formula & space group & system & method & volume [Å^3/atom] & observed \\
\hline
InGeP & P3m1, no. 156 & biaxially strained by -0.75% in the (0001) plane & HSE06 & 24 & - \\
SnHfSe$_{2}$Te$_{2}$ & Pm, no. 6 & biaxially strained by -1% in the (001) plane & rev-vdW-DF2 & 29 & - \\
hexaiodobenzene (C$_{6}$I$_{6}$) & - & biaxially strained by -2.25% in the (001) plane & HSE06+D3 & 26 & unstrained C6I6 (P21/c): volume = 25.07 Å³/atom (100 K, diffraction) \\
PbPd$_{2}$Lu$_{2}$Li$_{2}$Si & R3m, no. 160 & - & PET-OMat-S (machine-learned potential) & 18 & - \\